Simulation summary

crystal; symmetry; case; functional; remark; result; expt.
In₂MgSr₂; P4/mbm, No. 127; Sn-for-In substitution, sublattice concentration 1/12; AM05; -; density of states N(E) averaged over approximately E_F ± 0.4 eV 0.789 states/eV per atom; -
SnCaN₂; R3̄m, No. 166; neutral interstitial Li atom, 28 atoms per supercell; DFT (r2SCAN); -; largest displacement magnitude among host-lattice atoms 0.237 Å; -
CaFeGaO4; Cmcm; neutral Li interstitial, 28-atom cell; LDA+U; -; "net spin magnetisation per cell 1 μ_B; max. atomic spin moment m_s 4.074 μ_B"; -
HfTi2VO8; -; (001) film, about 10 Å thick (on the ordered crystal's own axes), with S for the outermost O; HISS; -; magnetization M 0.12 μB per atom; -
Ga₅N₂P₂As; Imm2, No. 44; (100) facet, 5.5 Å slab; DFT (PBEsol); -; surface formation energy 0.99 J/m²; -
PdPt₃V₂; Cmmm, No. 65; -; DFT (PBEsol); -; elastic Debye temperature θ_D 394.1 K; -
ordered Hf₁.₅Zr₀.₅BiP; P3m1, No. 156; -; DFT (LDA); -; density of states N(E) averaged over approximately E_F ± 0.4 eV 0.333 states/eV per atom; -
Pd₂Sc₃; P4/mbm, No. 127; (100) facet, 7.3 Å slab; MS1; -; density of states N(E) averaged over approximately E_F ± 0.2 eV 1.079 states/eV per atom; -
MgScPtAu; F-43m; Ag substituting for Au, 1 in 16; DFT (r2SCAN); -; "unit-cell edge length a 6.544 Å; average of the 8 shortest interatomic distances from the doping site 2.850 Å; lattice volume change on a per-atom basis 0.043 %"; -
Zn₃S₂Te; P6₃mc, No. 186; (101̄0) facet, 10.3 Å slab; DFT (r2SCAN); -; ionization potential 4.71 eV; -
Nb5CrMn4; P4/mmm; (110) surface, 8.6 Å film; r²SCAN+rVV10; -; magnetization M 0.54 μB per atom; -
epsilon-FeSi; P213; Cu substituting for Si, 1 in 16; HLE17; doubtful: the moment doesn't fit the electron count, so bands are partly filled on this k-mesh; "net spin magnetisation per cell 20.58 μ_B; max. atomic spin moment m_s 2.141 μ_B"; -
SrO (strontium oxide); P6₃/mmc, No. 194; (101̄1) facet, 6.0 Å slab; hybrid DFT (HSE06); -; surface formation energy 0.97 J/m²; -
Ni₅Ba₆O₁₅; R32, No. 155; Ga-for-Ni substitution (site 2 of 3), sublattice concentration 1/5; PBEsol+DMFT; -; "max. long-lived d moment (PM state) 0.525 μ_B; instantaneous d-shell moment (maximum over sites) 1.254 μ_B"; -
YSc2Rh3; P4/mmm; neutral Rh vacancy (13-fold site), 24-atom cell; hybrid DFT (HSE06); -; density of states N(E) averaged over approximately E_F ± 0.4 eV 0.367 states/eV per atom; -
Mg3Y3AuCu2; P31m; neutral Au-on-Cu antisite, 27-atom cell, from the pure elements; r²SCAN+D3(BJ); -; formation energy -1.69 eV; -
NpO (neptunium monoxide); Fm3̄m, No. 225; -; DFT (PBEsol); -; bulk modulus B_0 202 GPa; -
PtPS; P2₁3, No. 198; (001) facet, 8.7 Å slab; DFT (PBEsol); -; vacuum work function 5.30 eV; -
Ga2SiS; I-42d; (110) surface, 9.8 Å film; hybrid DFT (HSE06); -; calculated band-gap energy 1.47 eV; -
BiScPb₂O₆; R3̄, No. 148; -; DFT (PBEsol); -; V/N 14.0 Å³/atom; -
Ag2HgSiSe3Te; Cm; (010) surface, 16.7 Å film; DFT (PBEsol); -; ionization potential 5.56 eV; -
chalcopyrite copper aluminum diselenide; I4̄2d, No. 122; Ta-for-Cu substitution, sublattice concentration 1/8; DFT (r2SCAN); -; "net spin magnetisation per cell 3.926 μ_B; max. atomic spin moment m_s 1.798 μ_B"; -
W₃Nb; Fm3̄m, No. 225; (110) facet, 6.7 Å slab; MS-PBEl; -; calculated band-gap energy 0.00 eV; -
Li₂PtH₆ (lithium hexahydridoplatinate(IV)); Fm3̄m, No. 225; Fe-for-Pt substitution, sublattice concentration 1/8; AM05; -; substitutional energy 3.48 eV; -
HfSiC₂; P6₃mc, No. 186; -; hybrid DFT (HSE06); -; "calculated largest spacing between adjacent energy levels near the Fermi level 1.716 eV; calculated energy of the lowest unoccupied state relative to the highest occupied state 1.716 eV"; -
Ag3Sn; P63/mmc; -; MACE-MPA-0 (machine-learned potential); -; V/N 19.5 Å³/atom; Ag3Sn (Pmmn): volume = 18.49 Å³/atom (diffraction)
Hf₂N₂Se; Immm, No. 71; -; HISS; -; calculated minimum vertical band gap 3.482 eV; -
Mo₂WNb₃; Cmmm, No. 65; neutral Nb on the Mo site, 24 atoms per supercell; r²SCAN+SOC; -; density of states N(E) averaged over approximately E_F ± 0.4 eV 0.736 states/eV per atom; -
Sr3Pd4Sb4; Immm; neutral Pd vacancy (3-fold site), 33-atom cell, from the pure elements; r²SCAN+SOC; doubtful: it includes the strain energy of another functional's geometry; formation energy 1.01 eV; -
ordered ZnSe₀.₆Te₀.₄; R3m, No. 160; -; hybrid DFT (HSE06); -; "calculated largest spacing between adjacent energy levels near the Fermi level 1.453 eV; calculated energy of the lowest unoccupied state relative to the highest occupied state 1.453 eV"; -
D022 Ni₃W; -; (100) facet, 7.1 Å slab; HISS+SOC; -; vacuum work function 5.02 eV; -
GeBi₄Te₇; P3̄m1, No. 164; -; hybrid DFT (HSE06); -; "calculated largest spacing between adjacent energy levels near the Fermi level 0.902 eV; calculated energy of the lowest unoccupied state relative to the highest occupied state 0.902 eV"; band gap = 0.17 eV (layered, alternating Bi2Te3 quintuple and GeBi2Te4 septuple layers, PbBi4Te7 type, single crystal, 23 K, ARPES)